Simulation summary

HSEsol run on MgCsAs (space group P4/nmm, #129) finished: theoretical E_g = 1.82 eV
SOGGA run on ordered HgAs1.25P0.75 (space group P1, #1) finished: theoretical E_g = 0.61 eV
LDA run on ZrSSe (space group P3m1, #156) finished: theoretical E_g = 0.24 eV; vs experimental value: ZrSSe (alloy, P-3m1): band gap 1.32 eV (optical absorption)
r2SCAN+rVV10 run on Ru2FeLaSr2O9 (space group P-3m1, #164) finished: theoretical E_g = 0.00 eV
GGA-PBEsol run on Mn2CoFe3 (space group P4/mmm, #123) (remark: doubtful) finished: theoretical E_g = 0.00 eV
AM05 run on LaBaNO (space group R3m, #160) finished: theoretical E_g = 0.83 eV
DD-RSH-CAM run on chalcopyrite zinc silicon arsenide, at p = 1.5 GPa finished: theoretical E_g = 1.75 eV; vs experimental value: ZnSiAs2 (chalcopyrite, I-42d) at ambient pressure: band gap 1.7 eV (300 K, direct)
r2SCAN+SOC run on chalcopyrite CdGeP2 (space group I-42d) finished: theoretical E_g = 1.24 eV; vs experimental value: band gap 1.72 eV (chalcopyrite)
GGA-PBEsol run on Mg2CdSe2Te (space group Cmc2_1, #36) finished: theoretical E_g = 1.78 eV
HSE06 run on Mo2HfSiC4 (space group P3m1, #156) finished: theoretical E_g = 0.00 eV
GGA-PBEsol run on NiRu2 (space group P-3m1, #164), +0.8% equibiaxial strain in (0001) finished: theoretical E_g = 0.00 eV
HISS run on zinc aluminum selenide (space group I-42m, #121), -1% equibiaxial strain in (110) finished: theoretical E_g = 3.51 eV; vs experimental value: unstrained ZnAl2Se4 (phase not stated): band gap 3.68 eV (single crystal, 10 K, direct, A exciton series limit, E||c, excitonic reflection spectra)
vdW-DF-cx run on Cs3RbAu2As2 (space group Pm), on the lattice of Cs3RbAu2Sb2 finished: theoretical E_g = 0.53 eV
DD-r2SCANH run on Al3BNP3 (space group Cm) finished: theoretical E_g = 1.12 eV
AM05 run on NaZrAsO5 (space group C2/c) finished: theoretical E_g = 2.80 eV
HSE06 run on ordered Hf0.5Ti0.5Ni2 (space group F-43m, #216) finished: theoretical E_g = 0.00 eV